First-principles data

Y-Pd-Pt-Ag compound Y6PdPtAg4 [I4/mmm] by HISS → atomic volume 23.3 Å³/atom
yttrium indium nitride (YIn4N5) [I-4m2] by r2SCAN+D3(BJ)-ATM → atomic volume 16.0 Å³/atom
LaGa2Ge2 [I4/mmm] by PET-OMAD-S (machine-learned potential) → atomic volume 20.8 Å³/atom
magnesium gold nitride (Mg3AuN) [Pm-3m] by PET-OMAD-S (machine-learned potential) → atomic volume 15.2 Å³/atom
V-W-Ru compound V4WRu [Cmmm], ε_biax = -3% in the (001) plane by r2SCAN+D3(BJ) → atomic volume 12.9 Å³/atom
silver copper titanium sulfide (Ag2Cu2TiS4) [I-42m] by HISS → atomic volume 20.3 Å³/atom
thortveitite-type Sc2Si2O7, ε_biax = -1.5% in the (100) plane by rigid-ion Morse (force field) → atomic volume 11.4 Å³/atom [measured: unstrained Sc2Si2O7 (C2/m): volume 11.47 Å³/atom (diffraction)]
yttrium cobalt phosphide (YCo2P2) [Fmmm] by PET-OMat-S (machine-learned potential) → atomic volume 13.8 Å³/atom
hafnium zirconium oxide (Hf2Zr2O) [P-3m1] by SevenNet-l3i5 (machine-learned potential) → atomic volume 17.9 Å³/atom
Ti4SnGeAs2Te4 [I-42m], at 1.5 GPa by rVV10 → atomic volume 21.0 Å³/atom
hafnium zirconium oxide (Hf3ZrO) [Pm-3m] by DFT-LDA → atomic volume 17.2 Å³/atom
indium gallium zinc oxide (InGaZnO4) [R3m] by DFT-LDA → atomic volume 11.3 Å³/atom
ZnTiO3 [Cmc21], -1.5% uniaxial strain along [010] by r2SCAN meta-GGA → atomic volume 10.5 Å³/atom
CaC2-III by WC → atomic volume 15.7 Å³/atom [measured: CaC2 (P-1): volume 16.32 Å³/atom (diffraction)]
magnesium hafnium oxide (Mg2HfO4) [C2/m] by PET-OMAD-S (machine-learned potential) → atomic volume 12.7 Å³/atom
BaNb2O6 [C2/m] by HSE06 hybrid DFT → atomic volume 15.6 Å³/atom [measured: BaNb2O6 (P21/c): volume 13.86 Å³/atom (diffraction)]
lead hafnium oxide (PbHfO3) [P21/m] by DFT (PBEsol) → atomic volume 14.8 Å³/atom [measured: PbHfO3 (Pbam): volume 13.97 Å³/atom (diffraction)]
Ba4Se3Te [Pmmm] by rev-vdW-DF2 → atomic volume 38.7 Å³/atom
ZrSnSSe3 [Cm] by r2SCAN+D3(BJ) → atomic volume 25.2 Å³/atom
calcium mercury iodide (CaHgI2) [R-3m], ε_biax = +3% in the (11-20) plane by rev-vdW-DF2 → atomic volume 44.4 Å³/atom
lithium vanadium fluoride (LiVF6) [Fm-3m] by HSE06 hybrid DFT → atomic volume 13.8 Å³/atom
gallium aluminum nitride (GaAl3N4) [R-3m] by DFT (PBEsol) → atomic volume 8.6 Å³/atom
Mg7S2Se3Te2 [R3m], +2% biaxial strain in the (0001) plane by r2SCAN meta-GGA → atomic volume 27.9 Å³/atom
3R-WS2 [R3m], at 3 GPa by GFN1-xTB (tight binding) → atomic volume 16.2 Å³/atom [measured: WS2 (R3m) at ambient pressure: volume 17.74 Å³/atom (diffraction)]